DFT results

PBEsol run on Ta2RuCu [Cmmm] finished: formation energy from the elements = -0.08 eV/atom
N12 run on Ge4TeSeS4 [P1] (remark: doubtful: it relaxed to a cell whose proportions differ from the given one's by over 8%) finished: direction-averaged hole mass mh (harmonic mean) = 1.230 m0
PBEsol run on HfNiCuIn [F-43m] finished: elastic constant C44 = 86.71 GPa, Poisson's ratio (Voigt–Reuss–Hill average) = 0.329, longitudinal sound speed in the polycrystalline material = 4.508 km/s, polycrystalline transverse sound velocity = 2.276 km/s, Debye temperature ΘD from the average sound velocity = 306.2 K
PBEsol run on NiCu4 [I4/m], on the lattice of PdCu4 (remark: without LO-TO splitting) finished: highest phonon wavenumber at q = 0 (without LO–TO splitting) = 208 cm⁻¹
HSE06 run on CuAgCdSnSSe3 [P1] finished: direction-averaged hole mass mh (harmonic mean) = 0.264 m0, Ag2CdSnSSe3–Cu2CdSnSSe3 mixing energy (Cm endmembers as reference) = 1.039 meV per atom
HSE06 run on La2ZnNiO6 [R-3], on the lattice of La2ZnPtO6 finished: computed Eg (direct) = 2.595 eV
r²SCAN run on KNa2P [Fm-3m] finished: computed Eg (direct) = 1.652 eV
r²SCAN run on NaAuS3 [C2/c] finished: min. optical phonon freq. at Γ (imag. as negative) = -26.15 cm⁻¹
PBEsol+DMFT run on HfTiN2 [Pmma] finished: computed E_gap = 0.00 eV
PBEsol run on LaZn3Al [I4mm] finished: D(E) averaged from about 0.2 eV below to about 0.2 eV above EF = 0.443 states/eV per atom, G_VRH = 43.98 GPa, VRH-averaged elastic modulus E = 111.2 GPa, elastic constant C11 = 148.5 GPa, elastic constant C12 = 27.99 GPa, elastic constant C13 = 60.51 GPa
HSE06 run on Sc2SiTe [R-3m] finished: volume = 23.0 Å^3/atom
LDA run on Ti5Pt3 [Im-3m] finished: formation energy from the elements = -0.75 eV/atom
r²SCAN run on Mg6Ga3Si2Ge [C2], (001)-plane biaxial strain: -1.6% finished: D(E) averaged from about 0.4 eV below to about 0.4 eV above EF = 0.177 states/eV per atom, E_strained − E_unstrained = 4.667 meV per atom, avg. in-plane stress (+ = tension) = -2.443 GPa
HSE06 run on wurtzite GaP [P63mc] finished: computed E_gap = 2.18 eV; vs experiment: GaP (P63mc): band gap = 2.19 eV (nanostructure, film, 10 K, photoluminescence excitation)
r²SCAN run on Zr3CuAl3Sn2 [P-62m] finished: volume = 19.0 Å^3/atom
BEEF-vdW run on LuCu4In [F-43m] finished: min. optical phonon freq. at Γ (imag. as negative) = 101.0 cm⁻¹
PBEsol run on SrScAlTeSe3 [Aem2] finished: formation energy from the elements = -1.34 eV/atom
PBEsol run on ordered In0.75Al0.25P0.5As0.5 [Amm2], +1% axial strain in the [001] direction (remark: without LO-TO splitting) finished: highest phonon wavenumber at q = 0 (without LO–TO splitting) = 363 cm⁻¹
PBEsol run on Sc3RuRh2 [P-3m1] finished: volume = 16.0 Å^3/atom
r²SCAN run on MoNi3Zn2 [P4/mmm] finished: ρ_calc = 9.285 g/cm3, ⟨dNN⟩ = 2.515 Å, length of lattice vector a = 2.652 Å, unit-cell parameter c = 10.24 Å, mean distance between the nickel site and the 12 closest atoms = 2.575 Å
r²SCAN run on K3Sc3Se2STe3 [Cm] finished: formation energy from the elements = -1.69 eV/atom
PBEsol run on ScCdPt2In2 [P-4m2] finished: D(E) averaged from about 0.2 eV below to about 0.2 eV above EF = 0.671 states/eV per atom, G_VRH = 16.62 GPa, VRH-averaged elastic modulus E = 47.33 GPa, elastic constant C11 = 136.4 GPa, elastic constant C12 = 92.67 GPa, elastic constant C13 = 84.87 GPa
DSH run on ordered BeSnP0.5As1.5 [C2], (001)-plane biaxial strain: +1.5% finished: computed Eg (direct) = 1.575 eV
r²SCAN run on ordered CuIn0.5Ga0.5Te2 [I-4], pressure: 8 GPa (remark: without LO-TO splitting) finished: highest phonon wavenumber at q = 0 (without LO–TO splitting) = 234 cm⁻¹
PBEsol run on ferroelectric lithium niobate, (11-20)-plane biaxial strain: +0.5% (remark: without LO-TO splitting) finished: highest phonon wavenumber at q = 0 (without LO–TO splitting) = 873 cm⁻¹; vs experiment: unstrained LiNbO3 (R-3): highest zone-centre phonon = 738 cm⁻¹ (powder, Raman scattering)
rigid-ion Morse (force field) run on thortveitite-type scandium pyrogermanate finished: min. optical phonon freq. at Γ (imag. as negative) = 128.6 cm⁻¹
SevenNet-0 (machine-learned potential) run on ordered Cd0.25Mg0.75Te [Pmm2] finished: volume = 34.9 Å^3/atom
PET-OMAD-S (machine-learned potential) run on HfWGeSi3 [P4mm] (remark: without LO-TO splitting) finished: highest phonon wavenumber at q = 0 (without LO–TO splitting) = 347 cm⁻¹
r²SCAN+rVV10 run on HgGeS [P3m1], +2.4% biaxial strain in (0001), no Poisson relaxation finished: ⟨dNN⟩ = 2.793 Å, shortest center-to-vertex distance in the Ge coordination polyhedron = 2.429 Å, distance from Ge to its farthest first-shell neighbor = 2.429 Å
rVV10 run on VSSe [P3m1], using the HfSSe cell parameters finished: computed E_gap = 0.00 eV
HSE06 run on GaAl2P3 [P3m1], -1.6% axial strain in the [0001] direction finished: computed E_gap = 2.14 eV
HISS+SOC run on Ba2InPO6 [Fm-3m], using the Ba2InSbO6 cell parameters finished: computed Eg (direct) = 1.730 eV